At the GGA-PBEsol level, CaRuGa2 in R-3m shows a ΔEf of -0.34 eV atom⁻¹.
At the SG4 level, monoclinic Ba4Pb2Bi5 in P2/m (remark: doubtful: it includes the strain energy of another functional's geometry) shows a ΔEf of -0.64 eV atom⁻¹.
According to r2SCAN+rVV10, monoclinic Pb8Cd2SeS5Te4 in Cm (remark: doubtful: it includes the strain energy of another functional's geometry) has a ΔEf of -0.59 eV atom⁻¹.
When Ni3C (hexagonal, R-3c) is measured, the formation enthalpy is 36 kJ/mol (298 K). At the GGA-PBEsol level, rhombohedral Ni3C shows a ΔEf of 0.01 eV atom⁻¹.
In experiments on WB (I41/amd), the formation enthalpy is -63 kJ/mol (α, tetragonal Bg α-MoB-type, 298 K). According to r²SCAN, α-WB has a ΔEf of -0.38 eV atom⁻¹.
At the r2SCAN+rVV10 level, BaNiGe in Pnma shows a ΔEf of -0.55 eV atom⁻¹.
According to HSE, cubic Ti4Au4AlTl3 in P-43m has a ΔEf of -0.15 eV atom⁻¹.
At the GGA-PBEsol level, Ca2Ni2Ge in C2/c shows a ΔEf of -0.43 eV atom⁻¹.
According to WC, monoclinic ZrVO4F in C2/m (remark: doubtful: it includes the strain energy of another functional's geometry) has a ΔEf of -3.00 eV atom⁻¹.
According to OFR2, trigonal V2Ru in P-3m1 (remark: doubtful: it includes the strain energy of another functional's geometry) has a ΔEf of -0.33 eV atom⁻¹.
According to r²SCAN, orthorhombic TaNb2Ru5 in Pbam has a ΔEf of -0.33 eV atom⁻¹.
At the r2SCAN+rVV10 level, tetragonal CoPdP in P4/nmm shows a ΔEf of -0.58 eV atom⁻¹.
According to vdW-DF-C09, orthorhombic MgZnGeO4 in Imma has a ΔEf of -2.11 eV atom⁻¹.
According to r²SCAN, Sr2Ni2SnGe3 in Cm has a ΔEf of -0.53 eV atom⁻¹.
At the HSE level, tetragonal TiNi12Sb3 in P4/mmm shows a ΔEf of -0.22 eV atom⁻¹.
At the SevenNet-0 (machine-learned potential) level, cubic Cu4I3Cl in P-43m shows a ΔEf of -0.30 eV atom⁻¹.
According to r²SCAN, trigonal Ru2CoAl3 in P-3m1 has a ΔEf of -0.67 eV atom⁻¹.
According to HSE, trigonal WMo2AlN4 in P3m1 (remark: doubtful: it includes the strain energy of another functional's geometry) has a ΔEf of -0.31 eV atom⁻¹.
As measured, Cs2NaUCl6 (Fm-3m) has a formation enthalpy of -2200 kJ/mol (298.15 K, solution calorimetry). According to OFR2, elpasolite Cs2NaUCl6 has a ΔEf of -2.05 eV atom⁻¹.
According to OFR2, monoclinic Pd4Au3In2 in C2/m has a ΔEf of -0.37 eV atom⁻¹.
According to WC, tetragonal Y2RhAl4Ge2 in I4/mmm (remark: doubtful: it includes the strain energy of another functional's geometry) has a ΔEf of -0.80 eV atom⁻¹.
At the SevenNet-l3i5 (machine-learned potential) level, BaAg2GeS4 in I-42m shows a ΔEf of -0.79 eV atom⁻¹.
At the GGA-PBEsol level, monoclinic Ag2VPO6 in C2/m shows a ΔEf of -1.69 eV atom⁻¹.
According to PET-OMAD-S (machine-learned potential), hexagonal TiHf8 in P6/mmm has a ΔEf of 0.06 eV atom⁻¹.
According to MACE-MPA-0 (machine-learned potential), tetragonal TiVGe in P4/nmm has a ΔEf of -0.58 eV atom⁻¹.
According to WC, SrPd4In in F-43m (remark: doubtful: it includes the strain energy of another functional's geometry) has a ΔEf of -0.55 eV atom⁻¹.
According to r2SCAN+rVV10, orthorhombic ZrCoSi in Pnma has a ΔEf of -0.84 eV atom⁻¹.
At the LAK level, W3Pd in Pm-3n shows a ΔEf of 0.34 eV atom⁻¹.
According to r2SCAN+SOC, monoclinic WTi2SiC4 in Pm (remark: doubtful: it includes the strain energy of another functional's geometry) has a ΔEf of -0.07 eV atom⁻¹.
According to MACE-MPA-0 (machine-learned potential), tetragonal VRh2Ga in I4/mmm has a ΔEf of -0.57 eV atom⁻¹.
At the rMS-RPBEl level, Pd2Au7 in P-31m shows a ΔEf of -0.06 eV atom⁻¹.
According to DFT-LDA, tetragonal Cu8Se in I4/mmm (remark: doubtful: it includes the strain energy of another functional's geometry) has a ΔEf of 0.09 eV atom⁻¹.